Simulation summary

Calculations on half-Heusler NiMnSb [F-43m] (at 10 GPa) with DFT (PBE) yield a calculated E_gap of 0.00 eV. When NiMnSb (C1_b half-Heusler, F-43m) at ambient pressure is measured, the band gap is 0 eV (metallic, no gap).
Calculations on RbAgS [I4/mmm, No. 139] with DFT (PBE) yield a V/N of 37.9 Å³/atom.
Calculations on K2La2Mn3O10 [I4/mmm] with PBE+U yield a lattice constant a of 3.860 Å and a cell length c of 29.36 Å.
With DFT (PBEsol), we obtain for FeCo₂ [R3m, No. 160] (-3% biaxial strain parallel to (101̄0)) a V/N of 10.6 Å³/atom.
Calculations on MoAs₂ (molybdenum diarsenide) [C2/m, No. 12] with PET-MAD-S 1.6 (machine-learned potential) yield a V/N of 17.2 Å³/atom. Experimentally, MoAs2 (C2) has a volume of 16.77 Å³/atom (diffraction).
With PET-MAD-S 1.6 (machine-learned potential), we obtain for Cd5S3Se2 [R3m] a V/N of 26.7 Å³/atom.
Calculations on L10 PtZn (-2.4% biaxial strain parallel to (001)) with DFT (PBE) yield a strain component in the direction normal to (001) of 3.392 %.
Calculations on Cu₂CdSnO₄ [P312, No. 149] (+1% biaxial strain parallel to (101̄0)) with DFT (r2SCAN) yield a DOS near E_F (about ±0.4 eV) of 0.147 states/eV per atom.